1. tetragonal K3H2F in No. 139: DFT-PBEsol average ε_∞ 2.545, long-wavelength index of refraction (isotropic average) 1.595, birefringence Δn (n_e − n_o) -0.013
2. rhombohedral Ga7P2As3Sb2 in No. 160: DFT-PBEsol cell volume per atom 23.5 Å^3/atom
3. 4H-zinc sulfide, uniaxially strained by +1% along [0001]: DFT (LDA) cell volume per atom 18.5 Å^3/atom; vs experiment: unstrained ZnS (4-layer polytype, P63mc): volume 19.81 Å³/atom (diffraction)
4. orthorhombic HfTaN in No. 31: DFT-PBEsol formation energy -1.21 eV per atom
5. monoclinic K3In2I5 in No. 12, in the Tl3In2I5 lattice: DFT-PBEsol lowest ω_opt(Γ) (< 0 if imaginary) 32.27 cm⁻¹
6. tetragonal zirconia: DFT (r2SCAN) lattice constant a 3.603 Å, cell parameter along the c axis 5.226 Å, crystallographic density D_x 6.031 g/cm³, average distance between Zr and its 4 nearest neighbours 2.077 Å; vs experiment: a = 5.11 Å (tetragonal, face-centred fluorite-type cell), density 6.05 g/cm³ (tetragonal, ceramic, Y2O3-stabilised (Y-TZP))
7. orthorhombic CdPtSn2O6 in No. 65, P = 3 GPa: DFT-PBEsol cell volume per atom 12.4 Å^3/atom
8. rhombohedral NiSnF6 in No. 148, P = 5 GPa: PBEsol+SOC largest local spin magnetic moment μ_spin 1.685 μ_B, highest atom-resolved orbital moment m_L in absolute value 0.161 μ_B
9. tetragonal RbMg4Bi3 in No. 123: DFT (r2SCAN) (remark: doubtful: two programs disagree under PBEsol) cell parameter along the c axis 11.43 Å
10. monoclinic VNi5 in No. 12: DFT (r2SCAN) lattice constant a 7.887 Å, unit cell dimension b 3.456 Å, cell parameter along the c axis 4.979 Å, crystallographic density D_x 8.912 g/cm³, average nearest-neighbor distance 2.447 Å, angle between the a and c axes of the conventional cell 109.0 °
11. ZnSe in R3m: DFT-PBEsol lowest ω_opt(Γ) (< 0 if imaginary) 32.24 cm⁻¹
12. tetragonal Na2Fe2OTe2 in No. 139: DFT (r2SCAN) lowest ω_opt(Γ) (< 0 if imaginary) 78.18 cm⁻¹
13. rhombohedral Sr2PtAl in No. 160, uniaxially strained by +1% along [11-20]: MACE-MPA-0 (machine-learned potential) lowest ω_opt(Γ) (< 0 if imaginary) 73.84 cm⁻¹
14. tetragonal ZrWMo in No. 107: DFT-PBEsol elastic constant C13 124.8 GPa, elastic constant C33 312.4 GPa, elastic constant C44 82.88 GPa, polarization-averaged intraband plasma energy 6.027 eV, ħω_p,ab 6.651 eV, bare c-axis plasma frequency ω_p,c 4.529 eV
15. monoclinic GaB3N4 in No. 6: GFN1-xTB (tight binding) lowest ω_opt(Γ) (< 0 if imaginary) 155.8 cm⁻¹
16. tetragonal SrCu2Te2 in No. 139, +2.4% strain along the [100] axis, no transverse cell relaxation: hybrid DFT (HSE06) (remark: without LO-TO splitting) highest Γ-point phonon frequency 135 cm⁻¹
17. rhombohedral Cd2Zn3S3Se2 in No. 160: DFT-PBEsol calculated band gap 0.63 eV
18. cubic TiRuNiAl in No. 216: DFT-PBEsol cell volume per atom 13.1 Å^3/atom
19. MgBe2F6 in P-31m: hybrid DFT (HSE06) calculated band gap 10.94 eV
20. tetragonal Cs2Cd2F4BrCl in No. 107, in the Rb2Cd2F4BrCl lattice: DFT (r2SCAN) average nearest-neighbor distance 2.401 Å, average Cs-site bond length (4 nearest neighbors) 2.902 Å
21. trigonal InAlN2 in No. 156, biaxially strained by -1% in the (11-20) plane: evGW0@r2SCAN calculated E_g^dir 2.232 eV; vs experiment: Al0.5In0.5N (alloy, wurtzite, P63mc): optical gap 2.56 eV (film, sputtered on sapphire, degenerate n-type 10^20-10^21 cm-3, Burstein-Moss shifted)
22. tetragonal K3AgBr2 in No. 139: DFT (r2SCAN) electron band mass 0.51 m_0
23. tetragonal Rb2GeF4Br2 in No. 139, biaxially strained by +2.25% in the (100) plane: DFT-PBEsol cell volume per atom 25.7 Å^3/atom
24. tetragonal Pt6Zn2N in No. 123, in the Ni6Zn2N lattice: DFT (r2SCAN) DOS near E_F (about ±0.2 eV) 0.302 states/eV per atom
25. monoclinic Ba2CdCaSe4 in No. 10, in the Ba2SrCaSe4 lattice: DFT (r2SCAN) average ε_∞ 5.819, long-wavelength index of refraction (isotropic average) 2.412
26. Zn3WN4 in I-42m: PBEsol on HSE06 bands + SOC 300 K ab-plane hole mobility μ_h 30.38 cm2/V·s, hole mobility along the c axis at 300 K 20.73 cm2/V·s, hole mobility at 300 K averaged over directions in the strained plane 25.56 cm2/V·s, out-of-plane hole mobility at 300 K (normal to the strain plane) 30.38 cm2/V·s
27. pseudobrookite-type Sc2TiO5: DFT (r2SCAN) (remark: without LO-TO splitting) highest Γ-point phonon frequency 780 cm⁻¹
28. rhombohedral europium oxyfluoride in No. 166: DFT (r2SCAN) net magnetic moment μ 2.00 μ_B/atom
29. Al4N2PAs in Cm: DFT (r2SCAN) mean nearest-neighbour distance of Al 1.988 Å
30. GaTaO4 in Cmmm, +3% uniaxial strain along [100]: DFT-PBEsol calculated E_g^dir 1.828 eV
31. rhombohedral Mg3ZnS4 in No. 166: optPBE-vdW cell volume per atom 17.7 Å^3/atom
32. tetragonal CaTiIr2Ge in No. 119: DFT (LDA) calculated band gap 0.00 eV